Calculated properties

## Sr3Al2O6 [I4/mmm]
DFT-r2SCAN results
position of the hole polaron level relative to the valence band edge: 0.96 eV
hole self-trapping energy: 0.256 eV

## Ca2Pt4GaGe3 [P-4m2]
DFT-r2SCAN results
formation energy from the elements: -0.87 eV per atom

## (10-10)-oriented Sr5Ru19P12 surface [P-62m]
RPBE results
ΔE_H (RPBE): -0.526 eV

## KSmS2 [R-3m]
G0W0@r2SCAN results
remark: 4f levels left out
calculated G₀W₀ gap: 3.92 eV

## GdLuI6 [R3]
PBEsol ΔSCF, scaled to measurement results
estimated lowest 4f→5d absorption energy of Ce³⁺: 3.21 eV

## Mg4GeN4 [P-1]
DFT-HSE06 results
calculated minimum direct band gap: 2.68 eV

## CaZnSi2P4 [I-4]
DFT-r2SCAN results
magnetic moment: 0.00 μB/atom

## (100)-oriented K6HgCl8 surface [Fm-3m]
r2SCAN+rVV10 results
semi-local DFT electron affinity (EA): 3.03 eV
semi-local DFT ionization potential (IP): 6.31 eV

## NaMgBO3 [C2/c]
DFT-r2SCAN results
mass density: 2.99 g/cm3
E_compound − E_competing phases: -3 meV per atom
cohesive energy: 5.53 eV per atom

## InGa2AlO6 [Pna21]
the study of doping limits (r2SCAN, against HSE06's band edges) results
upper limit of the Fermi level under n-type doping, measured down from the CBM: -0.46 eV

## YMgSn2 [I-42m]
DFT-r2SCAN results
shear modulus: 42 GPa
modulus of elasticity in tension: 103 GPa

## UIrGa5 [P4/mmm]
DFT-PBEsol results
B_0: 124 GPa

## Sc3SbS [Pnma], (015) surface
r2SCAN+rVV10 results
work function: 3.40 eV

## MoMnAs2 [Pmn21]
DFT-r2SCAN results
B_0: 119 GPa

## MnPdTe4 [C2/m]
DFT-r2SCAN results
minimum swap energy ΔE_swap over pairs of unlike atoms: 0.01 eV

## FeB2O4 [Pbcn]
DFT-r2SCAN results
formation energy from the elements: -2.15 eV per atom